Calculated properties

rev-vdW-DF2 gives ScGe2GaTe5 (space group P3m1) (on the lattice of ScGe2SbTe5) a density of states within about 0.2 eV of the Fermi energy of 0.417 states/eV per atom. HSE06 hybrid DFT predicts that ordered Si0.5Ge0.5 (space group No. 51) (-1% isotropic strain within the (010) plane) (remark: doubtful: the step to a band edge, which was taken from another method's bands, may not hold here) has a calculated minimum direct band gap of 1.063 eV. DFT (PBEsol) predicts that BaH2 (space group Pnma) has an E − E(P63/mmc) of -8.69 meV per atom. rigid-ion Morse (force field) predicts that O3SrTi (space group No. 74) (-0.8% isotropic strain within the (001) plane) (remark: doubtful) has a ΔE vs. the undeformed cell of 1.734 meV per atom and an average in-plane stress (σ_xx + σ_yy)/2 (tensile > 0) of -2.916 GPa. GFN1-xTB (tight binding) predicts that Al3AsGa3P5 (space group No. 1) (under +3% shear between [100] and [001]) has a ΔE vs. the undeformed cell of 2.842 meV per atom and a shear stress of 1.411 GPa. CHGNet 0.3.0+D3(BJ) (machine-learned potential) predicts that zincblende GaSb (space group No. 216) ((111) in-plane biaxial strain of -4.5%, no out-of-plane cell relaxation) (remark: without LO-TO splitting) has a highest-frequency Γ mode without LO–TO splitting of 173 cm-1. Experiment gives GaSb (F-43m) a highest zone-centre phonon of 226 cm⁻¹ (by Raman scattering, on a bulk sample). r2SCAN meta-GGA gives a 2D sheet of GaTe (uniaxial strain of +6% in the sheet plane, transverse to the shortest primitive vector, no Poisson relaxation) a VBM depth below vacuum of 5.45 eV. DFT (PBE) gives O3PbSi (space group No. 155) an average nearest-neighbor distance of 1.965 angstrom, an a-axis length of 5.575 angstrom, a lattice constant c of 13.46 angstrom and a mean Si-site bond distance (CN = 6) of 1.881 angstrom. DFT (PBEsol) gives ordered In0.5Al0.5GaS3 (space group No. 8) (uniaxial strain ∥ [010]: -1.5%) a ΔE vs. the undeformed cell of 1.681 meV per atom and a stress along the uniaxial loading direction (positive for tension) of -1.710 GPa. GFN1-xTB (tight binding) gives a 2D sheet of ordered MoSe0.5S1.5 (uniaxial Δa/a_0 = +1.6%, with a the shortest lattice vector) a hole effective mass m_h* harmonically averaged over directions of 1.288 m_e, a ΔE vs. the undeformed cell of 1.880 meV per atom and a uniaxial membrane stress (negative in compression) of 1.175 N/m. CHGNet 0.3.0+D3(BJ) (machine-learned potential) gives tetragonal O3SrZr ((001) in-plane biaxial strain of +2.4%, no out-of-plane cell relaxation) a ΔE vs. the undeformed cell of 14.39 meV per atom and an average in-plane stress (σ_xx + σ_yy)/2 (tensile > 0) of 6.719 GPa. DFT (PBEsol) gives CaIr2 (space group No. 227) (same cell size and shape as SrIr2) (remark: without LO-TO splitting) a highest-frequency Γ mode without LO–TO splitting of 218 cm-1. DFT (PBE) predicts that BrNa (space group No. 221) has an atomic volume of 26.0 Å³/atom. Measurements on BrNa (Fm-3m) find a volume of 26.65 Å³/atom (305 K, diffraction). DFT (PBEsol) predicts that IrCo (space group R-3m) has an a-axis length of 2.635 angstrom, a lattice constant c of 12.42 angstrom, a mass density of 16.76 g/cm3, an average nearest-neighbor distance of 2.568 angstrom, a shortest Ir nearest-neighbour distance of 2.568 angstrom and a longest Ir bond length in the first coordination shell of 2.635 angstrom. rigid-ion Morse (force field) predicts that GeNi4O8Ti (space group No. 216) (+1.5% isotropic strain within the (111) plane) has an atomic volume of 10.6 Å³/atom. rVV10 predicts that alpha-GeSe (space group Pnma) (-1% biaxial strain in the (100) plane) (remark: without LO-TO splitting) has a highest-frequency Γ mode without LO–TO splitting of 207 cm-1. Experimentally, unstrained GeSe (gamma, hexagonal layered, P63mc) has a highest zone-centre phonon of 269 cm⁻¹ (Raman spectroscopy). EAM (force field) gives FePd6Pt (space group No. 63) a compression modulus of 197 GPa. rVV10 gives Ga2AlBN4 (space group Cm) (at 1.5 GPa) a calculated minimum direct band gap of 1.817 eV. MEAM (force field) predicts that Al4Co3 (space group No. 12) (remark: doubtful: it relaxed to a cell whose proportions differ from the given one's by over 8%) has a wavenumber of the lowest-lying optical phonon at the Brillouin zone centre (negative if imaginary) of 164.8 cm-1. PET-MAD-S 1.6 (machine-learned potential) predicts that NbO4W (space group No. 65) (+1.2% isotropic strain within the (001) plane) has an atomic volume of 11.5 Å³/atom. rSCAN predicts that O6PbSrZr2 (space group No. 25) has a calculated band-gap energy of 3.72 eV. RPBE gives Sn3N4 (space group I-43d) (remark: doubtful: it includes the strain energy of another functional's geometry) an E − E(P63/m) of 36.12 meV per atom. r2SCAN meta-GGA gives AuCo3 (space group No. 221) a density of states within about 0.2 eV of the Fermi energy of 0.717 states/eV per atom, a mean carrier speed at the Fermi energy of 3.706 10⁵ m/s, a spin polarisation near the Fermi level of -60.47 %, a Voigt–Reuss–Hill shear modulus of 86.89 GPa, an E_Hill of 224.9 GPa and an elastic constant C11 of 254.1 GPa. GFN1-xTB (tight binding) predicts that a 2D sheet of NbSe2 (isotropic in-plane strain of -1.2%) has a density of states within about 0.2 eV of the Fermi energy of 1.635 states/eV per atom, a ΔE vs. the undeformed cell of 1.483 meV per atom and an average in-plane stress (tensile positive) of -0.516 N/m.